Calculated properties

Crystal  Space group  System  Theory  Remark  Result  measured
cubic perovskite strontium metasilicate  -  at 15 GPa  HSE06 hybrid DFT  -  calculated band-gap energy 5.70 eV  -
Ti2SSeTe2  P3m1  -  DFT-LDA  -  DOS near EF (about ±0.4 eV) 0.531 states/eV per atom  -
Ba2SeS2  C2/m  -  M06-2X  -  calculated minimum direct band gap 4.760 eV  -
SrAg2Zn  R3m  -  vdW-DF-cx  -  enthalpy of formation -0.18 eV atom⁻¹  -
MgCdHgSe3  Cm  -  r2SCAN meta-GGA  -  compression modulus 50 GPa  -
VSi2 (vanadium disilicide)  Fddd  on the lattice of TiSi2  GGA-PBEsol  -  average distance from each atom to its closest neighbor 2.519 angstrom; ⟨d⟩ from the V site to its 10 NNs 2.659 angstrom  -
TiIrAgAl6  P4mm  -  GGA-PBEsol  without LO-TO splitting  highest phonon wavenumber at q = 0 (without LO–TO splitting) 377 cm^-1  -
MnFe2Ge  Fm-3m  -  r2SCAN meta-GGA  doubtful; without LO-TO splitting  highest phonon wavenumber at q = 0 (without LO–TO splitting) 296 cm^-1  -
CoPdPt2N  P4/mmm  on the lattice of CoPdNi2N  r2SCAN+SOC  -  magnetic moment 0.43 μB/atom  -
HfZrRh2As2  R3m  -  LAK  -  mean atomic volume 19.1 Å^3/atom  -
delafossite ScCuO2  R-3m  -2.4% uniaxial strain along [1-100]  HSE06 hybrid DFT  -  calculated minimum direct band gap 3.619 eV  unstrained ScCuO2 (3-layer polytype, R-3m): optical gap = 3.88 eV (powder, UV-vis absorption spectra)
CdHg3Te4  P-43m  -  GGA-PBEsol  -  mean atomic volume 34.4 Å^3/atom  -
B2CS  I-42d  -  GGA-PBEsol  -  compression modulus 222 GPa  -
VMo3  Immm  -  HSE03  -  calculated band-gap energy 0.00 eV  -
Pt3Rh  P63/mmc  -  r2SCAN+SOC  -  mean atomic volume 15.0 Å^3/atom  -
D022 vanadium trialuminide  I4/mmm  -1.6% uniaxial strain along [100]  MACE-MPA-0 (machine-learned potential)  -  frequency of the lowest Γ-point optical mode (negative values denote imaginary frequencies) 196.7 cm^-1  -